Simulation summary

Sc2Pt8P (P4/mmm) by TPSS => density of states within about 0.4 eV of the Fermi energy 0.386 states/eV per atom
tetragonal spinel ZnV2O4, +3% equibiaxial strain in (001) by HSE06 => largest atomic spin magnetic moment 1.824 μ_B [measured: unstrained ZnV2O4 (I41/amd): ordered moment 0.65 μB (for V, 1.8 K, neutron powder diffraction)]
Ti2Se (P63/mmc) by HSEsol => calculated band-gap energy 0.00 eV
Rb2MnI4 (I4/mmm) by TASK (remark: not the ground state) => largest atomic spin magnetic moment 4.588 μ_B
NpFe2Ge2 (I4/mmm) by SevenNet-l3i5 (machine-learned potential) => formation energy per atom -0.05 eV/atom
CH3Br (Cmc21) by PBEsol+D3(BJ) => formation energy per atom -0.34 eV/atom
SrOsFeS6 (P-31m) by mBEEF (remark: doubtful: it includes the strain energy of another functional's geometry) => formation energy per atom -0.40 eV/atom
ordered Ga0.875Al0.125N (Cm), pressure: 4 GPa by mBJ => hole conductivity effective mass (directional harmonic mean) 0.612 m_e
In5N2As2Sb (R3m) by r2SCAN => formation energy per atom 0.03 eV/atom
cubic inverse perovskite Sr3SiO by TASK => average electron effective mass 0.13 m_e
PbFCl, sheet by r2SCAN => average electron effective mass 0.55 m_e
Ti3Te2Se (C2/m) by r²SCAN+D3(BJ) => average volume per atom 21.2 Å³/atom
CdI2-type SiS2 by r2SCAN => average electron effective mass 0.38 m_e
Fe4CoNi3 (P4mm), +3% equibiaxial strain in (100) by MACE-MPA-0 (machine-learned potential) => average volume per atom 12.0 Å³/atom
RuCo4Ni3 (Pmm2) by SevenNet-0 (machine-learned potential) (remark: without LO-TO splitting) => top zone-centre optical mode 258 cm-1
ordered Cd0.25Hg0.5Zn0.25S (P3m1) by PBEsol => formation energy per atom -0.41 eV/atom